First-principles data

compound, space group, case, theory, remark, result, measured
Pt₃NiAl₄, #146, "neutral point defect V_Ni, in-plane biaxial strain of -0.5%, (0001) orientation (pseudocubic {111}), 32-atom simulation cell", DFT (r2SCAN), doubtful, density of states within about 0.4 eV of the Fermi level 0.191 states/eV per atom, -
LiAgMgC2O6, P1, -, DFT (PBE), doubtful, hole mass (harmonic mean over directions) 3.485 m_e, -
CsLiS, #194, -, DFT (PBEsol), -, formation energy -1.2 eV per atom, -
SrPbBa₂Ti₄O₁₂, #139, -, DFT (PBEsol), -, formation energy -3.0 eV per atom, -
Sr₂PdO₃, -, "thin film exposing the (001) face, t ≈ 13 Å, outermost Sr atoms replaced with Ca", DFT (PBEsol), -, calculated band gap 0.5 eV, -
NbAs₂, #139, "neutral point defect As_Nb, supercell of 27 atoms, under niobium-rich conditions", DFT (PBE), doubtful: it includes the strain energy of another functional's geometry, formation energy 4.3 eV, -
In2Al3As4Sb, Cm, "neutral Al vacancy (site 1 of 3), 30-atom cell, from the pure elements", PBE+D4, doubtful: it includes the strain energy of another functional's geometry, formation energy 3.6 eV, -
BiSbTe₃, #160, "nanosheet, 2-layer", PBE0@PBE, -, calculated smallest direct gap 1.176 eV, -
orthorhombic InS, -, "(001) facet, 5.9 Å thick", DFT (PBEsol), -, calculated band gap 0.7 eV, "bulk InS (orthorhombic, Pnnm): band gap 2.07 eV (4.2 K)"
ZrSiO₄, #119, "(100) facet, 5.6 Å thick", HSE06@PBE, -, calculated band gap 5.0 eV, bulk ZrSiO4 (phase not stated): band gap 6.5 eV (approximate)
2H-Si₀.₅Ge₀.₅, -, "(101̄0) facet, 6.8 Å film with H-terminated surfaces", DFT (PBE), -, ionization potential 4.5 eV, -
Ta₂NbVO₁₀, #6, "point defect N_O (site 2 of 10), 10% N substitution", DFT (PBE), "doubtful: the moment doesn't fit the electron count, so bands are partly filled on this k-mesh", net spin moment of the cell 0.898 μB; largest spin moment on one atom 0.526 μB, -
ordered Sn₀.₅Ge₀.₅Sb₂Te₄, #10, -, DFT (r2SCAN), doubtful: the gap is so narrow that the bands may be inverted, hole mass (harmonic mean over directions) 0.037 m_e, -
LaNi₂Si, #166, "(112̄0) facet, 6.0 Å thick", DFT (PBE), doubtful: it includes the strain energy of another functional's geometry, surface energy 1.4 J/m², -
ZnTiO₃, #2, "point defect In_Zn, site fraction 1/6", DFT (PBEsol), -, lattice constant a 3.182 Å; lattice constant b 5.893 Å; lattice constant c 6.630 Å; mean distance from the doped site to its 6 nearest neighbours 2.169 Å; change in volume per atom 2.212 %, -
face-centered cubic Rh, -, "(311) facet, 3.4 Å thick", DFT (PBE), -, calculated band gap 0.0 eV, "bulk Rh (Fm-3m): band gap 0 eV (a metal, no gap)"